3C-Ag, +0.75% isotropic strain within the (110) plane by LDA → density of states within about 0.2 eV of the Fermi level 0.257 states/eV per atom, mean Fermi velocity 14.35 10⁵ m/s, Drude plasma energy (mean over directions) 9.345 eV, resistivity times mean free path, ρλ (mean over directions) 8.186 10⁻¹⁶ Ω m², energy relative to the unstrained cell 1.033 meV/atom, mean in-plane stress, positive in tension 1.503 GPa; vs experiment: unstrained Ag (Fm-3m): plasma energy 8.9 eV (Drude fit to optical data)
CuIrNi (P3m1), at the lattice parameters of CoNiCu by MVS → density of states within about 0.2 eV of the Fermi level 0.713 states/eV per atom, mean Fermi velocity 4.512 10⁵ m/s, spin polarisation near the Fermi level -49.90 %, largest spin moment on one atom 0.700 μB
BaSi2 (P6/mmm), (11-20) in-plane biaxial strain of -3%, no out-of-plane cell relaxation by MS-B86bl → density of states within about 0.2 eV of the Fermi level 0.496 states/eV per atom, mean Fermi velocity 5.781 10⁵ m/s, mean in-plane stress, positive in tension -4.545 GPa
BaScSn (P4/nmm) by mBEEF → density of states within about 0.2 eV of the Fermi level 1.153 states/eV per atom
As2Cu3Y (P-3m1), at the lattice parameters of YCu3P2 by HSE06 → density of states within about 0.2 eV of the Fermi level 0.046 states/eV per atom
LaPd4Zn2 (I4/mmm) by PBEsol → density of states within about 0.2 eV of the Fermi level 0.400 states/eV per atom, shear modulus (Hill average) 31.28 GPa, Young's modulus (Hill average) 86.95 GPa, elastic constant C11 174.6 GPa, elastic constant C12 136.2 GPa, elastic constant C13 91.90 GPa
Ti5V3 (P4/mmm) by HSE06 → density of states within about 0.2 eV of the Fermi level 1.446 states/eV per atom
Ba2In3Zn (Cm) by MS-PBEl → density of states within about 0.2 eV of the Fermi level 0.486 states/eV per atom
Ag4PdY (F-43m) by HSE06 → density of states within about 0.2 eV of the Fermi level 0.591 states/eV per atom
MoSTe (C2/m) by rev-vdW-DF2 → density of states within about 0.2 eV of the Fermi level 0.359 states/eV per atom
AlC2 (P6/mmm), at the lattice parameters of AlB2 by SOGGA → density of states within about 0.2 eV of the Fermi level 0.421 states/eV per atom, mean Fermi velocity 8.659 10⁵ m/s
SrNiP (P-6m2) by HSE06 → density of states within about 0.2 eV of the Fermi level 0.354 states/eV per atom, mean Fermi velocity 6.575 10⁵ m/s
FeIrTaZn (F-43m) by r2SCAN → density of states within about 0.2 eV of the Fermi level 0.136 states/eV per atom
HfLa4 (R-3m), at 2 GPa by LDA → density of states within about 0.2 eV of the Fermi level 1.480 states/eV per atom
TiCuAl2 (P4mm) by AM05 → density of states within about 0.2 eV of the Fermi level 0.679 states/eV per atom, mean Fermi velocity 3.722 10⁵ m/s
ordered In0.5Ga0.5 (P4/mmm), at the lattice parameters of InSn by AM05 → density of states within about 0.2 eV of the Fermi level 0.488 states/eV per atom
CaMgAgAuGa (C2221) by r2SCAN → density of states within about 0.2 eV of the Fermi level 0.443 states/eV per atom
AgBiMg (P4/nmm) by LDA → density of states within about 0.2 eV of the Fermi level 0.212 states/eV per atom
NbSe4W (P2/m), at the lattice parameters of NbWS4 by HSE06 → density of states within about 0.2 eV of the Fermi level 0.397 states/eV per atom
Mn3Pb (P63/mmc) by rev-vdW-DF2 → density of states within about 0.2 eV of the Fermi level 1.047 states/eV per atom, spin polarisation near the Fermi level -43.74 %, largest spin moment on one atom 3.450 μB
B20 PtAl (P213), +1.2% uniaxial strain along [111] by LDA → density of states within about 0.2 eV of the Fermi level 0.210 states/eV per atom
anti-NiAs-type NNb, uniaxial strain ∥ [1-100]: +1.5%, transverse dimensions constant by MN15-L → density of states within about 0.2 eV of the Fermi level 0.190 states/eV per atom, mean Fermi velocity 4.698 10⁵ m/s
AgGaZr4 (I422), uniaxial strain ε = -2.4% along [100] by mBEEF → density of states within about 0.2 eV of the Fermi level 1.165 states/eV per atom
YTiRu2 (P4/mmm) by PBEsol+SOC → density of states within about 0.2 eV of the Fermi level 0.512 states/eV per atom
GeIrTi (P63/mmc) by PBEsol (remark: doubtful) → density of states within about 0.2 eV of the Fermi level 0.596 states/eV per atom
RuSi3Sr (I4mm) by AM05 → density of states within about 0.2 eV of the Fermi level 0.445 states/eV per atom
Ir4Co (R-3m) by HISS → density of states within about 0.2 eV of the Fermi level 0.554 states/eV per atom, spin polarisation near the Fermi level 15.96 %, largest spin moment on one atom 2.344 μB
1T-TiS2 (P-3m1), +2% uniaxial strain along [11-20], other dimensions held by vdW-DF3-opt1 → density of states within about 0.2 eV of the Fermi level 0.177 states/eV per atom, mean Fermi velocity 2.817 10⁵ m/s, energy relative to the unstrained cell 3.126 meV/atom, uniaxial stress, positive in tension 2.726 GPa
F3Pd (R-3c) by rMS-RPBEl → density of states within about 0.2 eV of the Fermi level 0.494 states/eV per atom
Al2AsIn2N3 (Pmm2) by optB88-vdW → density of states within about 0.2 eV of the Fermi level 0.121 states/eV per atom
La7Zn (Fm-3m) by LAK (remark: doubtful) → density of states within about 0.2 eV of the Fermi level 1.031 states/eV per atom
GaSe2Sm (Pm) by HSE06 → density of states within about 0.2 eV of the Fermi level 0.440 states/eV per atom, spin polarisation near the Fermi level 73.23 %, largest spin moment on one atom 5.271 μB